{"formula": "rock-salt AgBr", "sg": "Fm-3m", "xc": "optB86b-vdW", "a [Å]": 5.750, "measured": "a = 5.77 Å (fcc)"}
{"formula": "orthorhombic Ba2YInSe5", "sg": "Cmc21", "xc": "r2SCAN0", "a [Å]": 4.276, "lattice parameter b [Å]": 18.977, "cell parameter along the c axis [Å]": 13.417, "measured": "a = 4.252, b = 18.74, c = 13.271 Å (153 K, diffraction, on the paper's own axes)"}
{"formula": "perovskite LaInO3", "xc": "DFT-PBEsol", "a [Å]": 5.942, "lattice parameter b [Å]": 8.217, "cell parameter along the c axis [Å]": 5.701, "measured": "a = 5.941, b = 8.219, c = 5.725 Å (orthorhombic perovskite, single crystal, Pnma setting, on the paper's own axes)"}
{"formula": "cubic Laves phase ScNi2", "xc": "optB86b-vdW", "a [Å]": 6.854, "measured": "a = 6.926 Å (C15 Cu2Mg type)"}
{"formula": "perovskite YTiO3", "sg": "Pnma", "xc": "r2SCAN+D3", "a [Å]": 5.696, "lattice parameter b [Å]": 7.567, "cell parameter along the c axis [Å]": 5.285, "measured": "a = 5.692, b = 7.623, c = 5.343 Å (290 K, X-ray diffraction, on the paper's own axes)"}
{"formula": "Hf3Ge2", "sg": "P4/mbm", "xc": "r2SCAN0", "a [Å]": 7.100, "cell parameter along the c axis [Å]": 3.707, "measured": "a = 7.06, c = 3.72 Å (U3Si2 type)"}
{"formula": "orthorhombic K2Hg3Sn2S8", "sg": "Aea2", "xc": "DFT-PBEsol", "a [Å]": 19.558, "lattice parameter b [Å]": 9.869, "cell parameter along the c axis [Å]": 8.500, "measured": "a = 19.563, b = 9.853, c = 8.467 Å (single crystal, single-crystal X-ray diffraction, on the paper's own axes)"}
{"formula": "triclinic Fe2B2O5", "sg": "P-1", "xc": "PBE0", "a [Å]": 3.279, "lattice parameter b [Å]": 6.126, "cell parameter along the c axis [Å]": 9.368, "lattice angle α [°]": 104.31, "β [°]": 91.07, "γ [°]": 91.56, "measured": "a = 3.239, b = 6.168, c = 9.387 Å (single crystal, single-crystal X-ray diffraction, on the paper's own axes)"}
{"formula": "molybdite (MoO3)", "xc": "revTPSS", "remark": "it relaxed far from the starting structure", "a [Å]": 17.799, "lattice parameter b [Å]": 3.703, "cell parameter along the c axis [Å]": 3.906, "measured": "a = 13.867, b = 3.695, c = 3.957 Å (orthorhombic alpha-MoO3, powder, the setting, XRD Rietveld refinement, on the paper's own axes)"}
{"formula": "triclinic Na2Be4(B2O5)(BO3)2", "sg": "P1", "xc": "DFT-PBE", "a [Å]": 8.906, "lattice parameter b [Å]": 12.928, "cell parameter along the c axis [Å]": 15.379}
{"formula": "rock-salt PbSe", "sg": "Fm-3m", "xc": "PBE0", "a [Å]": 6.167, "measured": "a = 6.14 Å (rock salt, 298 K)"}
{"formula": "cristobalite-type BPO4", "sg": "I-4", "xc": "SCAN", "a [Å]": 4.344, "cell parameter along the c axis [Å]": 6.644, "measured": "a = 4.338, c = 6.651 Å (tetragonal, hydrothermally grown)"}
{"formula": "sphalerite-type CuF", "xc": "DFT-r2SCAN", "a [Å]": 4.780}
{"formula": "A15 Mo3Ga", "sg": "Pm-3n", "xc": "DFT-HSE06", "a [Å]": 4.915, "measured": "a = 4.943 Å (β-W type)"}
{"formula": "MnP-type PdGe", "xc": "DFT-PBE", "a [Å]": 5.859, "lattice parameter b [Å]": 3.569, "cell parameter along the c axis [Å]": 6.347, "measured": "a = 5.782, b = 3.481, c = 6.259 Å (on the paper's own axes)"}
{"formula": "InAlP2", "sg": "I-42d", "xc": "r2SCAN+D4", "a [Å]": 5.673, "cell parameter along the c axis [Å]": 11.290}
{"formula": "cubic SiI4", "sg": "Pa-3", "xc": "DFT-PBE", "a [Å]": 13.120, "measured": "a = 11.9 Å (cubic, DI_1 type, single crystal)"}
{"formula": "orthorhombic Cs2CdGe3Se8", "sg": "P212121", "xc": "optB86b-vdW", "a [Å]": 7.714, "lattice parameter b [Å]": 12.491, "cell parameter along the c axis [Å]": 17.948, "measured": "a = 7.705, b = 12.682, c = 17.821 Å (293 K, diffraction, on the paper's own axes)"}
{"formula": "orthorhombic Dy2S3", "sg": "Pnma", "xc": "vdW-DF3-opt2", "a [Å]": 7.232, "lattice parameter b [Å]": 3.858, "cell parameter along the c axis [Å]": 15.058, "measured": "a = 7.282, b = 3.878, c = 15.14 Å (295 K, powder X-ray diffraction, on the paper's own axes)"}
{"formula": "palmierite-type Sr3(PO4)2", "xc": "DFT-HSE06", "a [Å]": 5.409, "cell parameter along the c axis [Å]": 19.820, "measured": "a = 5.39, c = 19.79 Å"}
{"formula": "chalcopyrite-type ZnGeP2", "xc": "r2SCAN-L", "a [Å]": 5.457, "cell parameter along the c axis [Å]": 10.743, "measured": "a = 5.465, c = 10.708 Å (chalcopyrite, single crystal)"}
{"formula": "monoclinic WAl4", "sg": "Cm", "xc": "DFT-HSE06", "a [Å]": 5.246, "lattice parameter b [Å]": 17.733, "cell parameter along the c axis [Å]": 5.215, "β [°]": 99.92}
{"formula": "orthorhombic Ni3V2O8", "sg": "Cmce", "xc": "DFT-r2SCAN", "a [Å]": 5.880, "cell parameter along the c axis [Å]": 8.203, "measured": "a = 5.933, b = 11.385, c = 8.239 Å (diffraction, on the paper's own axes)"}
{"formula": "Rb2TeI6", "sg": "Fm-3m", "xc": "DFT-PBEsol", "a [Å]": 11.513}
{"formula": "rock-salt BaO", "sg": "Fm-3m", "xc": "r2SCAN+D3", "a [Å]": 5.524, "measured": "a = 5.54 Å (NaCl type)"}
{"formula": "C15 GdFe2", "sg": "Fd-3m", "xc": "r2SCAN0", "a [Å]": 7.606, "measured": "a = 7.394 Å (MgCu2 type)"}
{"formula": "A15 Nb3Ge", "xc": "DFT-r2SCAN", "a [Å]": 5.144, "measured": "a = 5.152 Å (A15, neutron irradiated to 0.75e19 n/cm2, disordered, X-ray diffraction)"}
{"formula": "Ni2B", "sg": "I4/mcm", "xc": "DFT-PBE", "a [Å]": 4.976, "cell parameter along the c axis [Å]": 4.269, "measured": "a = 4.991, c = 4.247 Å (diffraction)"}
{"formula": "Cs2CuCl4", "sg": "Pnma", "xc": "BLYP", "a [Å]": 10.331, "lattice parameter b [Å]": 8.036, "cell parameter along the c axis [Å]": 12.867, "measured": "a = 9.77, b = 7.61, c = 12.41 Å (orthorhombic, single crystal, Pnma setting, x-ray diffraction, on the paper's own axes)"}
{"formula": "skutterudite LaOs4Sb12", "xc": "SCAN", "a [Å]": 9.311, "measured": "a = 9.308 Å"}
{"formula": "monoclinic K2Sn2S5", "sg": "C2/c", "xc": "r2SCAN+rVV10", "a [Å]": 11.040, "lattice parameter b [Å]": 7.705, "cell parameter along the c axis [Å]": 11.628, "β [°]": 108.19}
{"formula": "double perovskite Cs2NaFeCl6", "sg": "Fm-3m", "xc": "DFT-r2SCAN", "a [Å]": 10.376, "measured": "a = 10.34 Å (295 K, powder X-ray diffraction)"}